Simulation summary

## Al2CaS4 [No. 82]
HSEsol results
calculated band gap: 5.06 eV
experiment: Al2CaS4 (Fddd): band gap = 4.83 eV (single crystal, 13 K, optical absorption)

## ClNTh [No. 129]
hybrid DFT (HSE06) results
calculated band gap: 3.62 eV
experiment: band gap = 3.79 eV (UV-vis diffuse reflectance)

## KLiO6Sb2 [No. 162]
hybrid DFT (HSE06) results
calculated band gap: 4.97 eV

## rutile PdF2 [P42/mnm]
DFT (PBE) results
calculated band gap: 0.40 eV

## Al3F12H6NaO2 [No. 166]
GW (G0W0@r2SCAN) results
calculated band gap: 12.82 eV

## CsFeSeO4 [C2]
DFT (PBE) results
calculated band gap: 1.53 eV

## AgTe2Tm [No. 141]
hybrid DFT (HSE06) results
remark: 4f levels left out
calculated band gap: 0.80 eV

## Mg2Se4Th [No. 66]
hybrid DFT (HSE06) results
calculated band gap: 2.16 eV

## O5TlV2 [No. 59]
hybrid DFT (HSE06) results
calculated band gap: 1.60 eV

## Li4PbO4 [P-43m]
DD-r2SCANH with spin-orbit coupling results
calculated band gap: 4.31 eV

## F6Li4Zn [No. 5]
hybrid DFT (HSE06) results
calculated band gap: 8.67 eV

## wurtzite FLi
DD-r2SCANH results
calculated band gap: 14.42 eV
experiment: FLi (Fm-3m): band gap = 13.6 eV (direct, at zone centre)

## CuNaO4Pd [No. 10]
DFT (r2SCAN) results
calculated band gap: 0.00 eV

## B7Be [No. 8]
r2SCAN+rVV10 results
calculated band gap: 1.57 eV

## BeLi2O4Si [No. 7]
DFT (PBE) results
calculated band gap: 5.95 eV

## AsBeNa [No. 194]
DD-RSH-CAM with spin-orbit coupling results
calculated band gap: 2.17 eV